[SevenNet-0 (machine-learned potential)] Ti4IrCo (space group P4/mmm) (remark: without LO-TO splitting): highest-frequency Γ mode without LO–TO splitting = 247 1/cm
[PET-MAD-S 1.6 (machine-learned potential)] Cu2CdSiTe4 (space group Aem2) (remark: without LO-TO splitting): highest-frequency Γ mode without LO–TO splitting = 331 1/cm
[rVV10] Ca₆SO₂F₆ (space group P3̄1m) (remark: without LO-TO splitting): highest-frequency Γ mode without LO–TO splitting = 392 1/cm
[r2SCAN meta-GGA] Na₂MgTiS₄ (space group I4̄2m) (remark: without LO-TO splitting): highest-frequency Γ mode without LO–TO splitting = 428 1/cm
[PET-OMat-S (machine-learned potential)] CoAgCu2Al6 (space group P3m1) (remark: without LO-TO splitting): highest-frequency Γ mode without LO–TO splitting = 352 1/cm
[EAM (force field)] CoPt₂Ni₆ (space group C2/m) (remark: without LO-TO splitting): highest-frequency Γ mode without LO–TO splitting = 282 1/cm
[GFN1-xTB (tight binding)] CSi₇ (space group P4̄m2) (remark: without LO-TO splitting): highest-frequency Γ mode without LO–TO splitting = 491 1/cm
[EAM (force field)] NiAu₈ (space group I4/mmm) (remark: without LO-TO splitting): highest-frequency Γ mode without LO–TO splitting = 142 1/cm
[WC] BaLuTe₂F (space group P4/mmm) (remark: without LO-TO splitting): highest-frequency Γ mode without LO–TO splitting = 370 1/cm
[PET-OMAD-S (machine-learned potential)] Sc₈Ge₂N₂Se₃S (space group C2/m) (remark: without LO-TO splitting): highest-frequency Γ mode without LO–TO splitting = 376 1/cm
[PET-OMat-S (machine-learned potential)] Rh₂CoAl₂ (space group I4/mmm) (remark: without LO-TO splitting): highest-frequency Γ mode without LO–TO splitting = 356 1/cm
[DFT (PBEsol)] ZnLuAlSe₄ (space group I4̄) (remark: without LO-TO splitting): highest-frequency Γ mode without LO–TO splitting = 368 1/cm
[PET-OMat-S (machine-learned potential)] TiMnIrNi (space group P4₂/mmc) (remark: without LO-TO splitting): highest-frequency Γ mode without LO–TO splitting = 275 1/cm
[rVV10] FeRh4ZnIn2 (space group P4/mmm) (remark: without LO-TO splitting): highest-frequency Γ mode without LO–TO splitting = 225 1/cm
[DFT (PBEsol)] InGa₂BSb₄ (space group R3m) (remark: without LO-TO splitting): highest-frequency Γ mode without LO–TO splitting = 536 1/cm
[DFT (PBEsol)] BaPt₄O₈ (space group R3̄m) (remark: without LO-TO splitting): highest-frequency Γ mode without LO–TO splitting = 525 1/cm
[DFT (PBEsol)] Zr10MnW (space group P-1) (remark: without LO-TO splitting): highest-frequency Γ mode without LO–TO splitting = 202 1/cm
[SG4] Ac₂NOCl (space group P3m1) (remark: without LO-TO splitting): highest-frequency Γ mode without LO–TO splitting = 489 1/cm
[SevenNet-0 (machine-learned potential)] NiTiO₃ (space group R3) (remark: without LO-TO splitting): highest-frequency Γ mode without LO–TO splitting = 654 1/cm; vs experiment: NiTiO3 (R-3): highest zone-centre phonon = 705 cm⁻¹ (powder, Raman spectroscopy)
[EAM (force field)] Pt₅Ag (space group Cmmm) (remark: without LO-TO splitting): highest-frequency Γ mode without LO–TO splitting = 183 1/cm
[GFN1-xTB (tight binding)] Pb₃ZnTe₄ (space group R3̄m) (remark: without LO-TO splitting): highest-frequency Γ mode without LO–TO splitting = 165 1/cm
[BEEF-vdW] SrZrN2 (space group R-3m) (remark: without LO-TO splitting): highest-frequency Γ mode without LO–TO splitting = 573 1/cm
[PET-OMat-S (machine-learned potential)] ordered Sn₁.₂₅Si₀.₇₅C (space group P3m1) (remark: without LO-TO splitting): highest-frequency Γ mode without LO–TO splitting = 891 1/cm
[r2SCAN+D3(BJ)] C₄H₁₀F₄GeS₂ (space group P2₁/c), at 6 GPa (remark: without LO-TO splitting): highest-frequency Γ mode without LO–TO splitting = 3226 1/cm
[DFT (PBEsol)] MnNi₂Bi₃S₆ (space group C2/m) (remark: without LO-TO splitting): highest-frequency Γ mode without LO–TO splitting = 316 1/cm
[SevenNet-l3i5 (machine-learned potential)] LiNaPb2Cl6 (space group R3) (remark: without LO-TO splitting): highest-frequency Γ mode without LO–TO splitting = 214 1/cm
[MACE-MPA-0 (machine-learned potential)] CoInAl4 (space group Pm) (remark: without LO-TO splitting): highest-frequency Γ mode without LO–TO splitting = 337 1/cm
[MACE-MPA-0 (machine-learned potential)] RhNiAgIn3 (space group Amm2) (remark: without LO-TO splitting): highest-frequency Γ mode without LO–TO splitting = 177 1/cm
[PET-OMat-S (machine-learned potential)] FeIn2 (space group Fddd) (remark: not the ground state; doubtful: it relaxed to a cell whose proportions differ from the given one's by over 8%; without LO-TO splitting): highest-frequency Γ mode without LO–TO splitting = 219 1/cm
[SevenNet-l3i5 (machine-learned potential)] Nb₅Ta₄Co (space group P4/mmm) (remark: without LO-TO splitting): highest-frequency Γ mode without LO–TO splitting = 183 1/cm
[MACE-MPA-0 (machine-learned potential)] Sc4Rh3Cu (space group P4/mmm) (remark: without LO-TO splitting): highest-frequency Γ mode without LO–TO splitting = 249 1/cm
[PET-OMAD-S+D3(BJ) (machine-learned potential)] XeF₄ (space group I4/m), at 8 GPa (remark: without LO-TO splitting): highest-frequency Γ mode without LO–TO splitting = 537 1/cm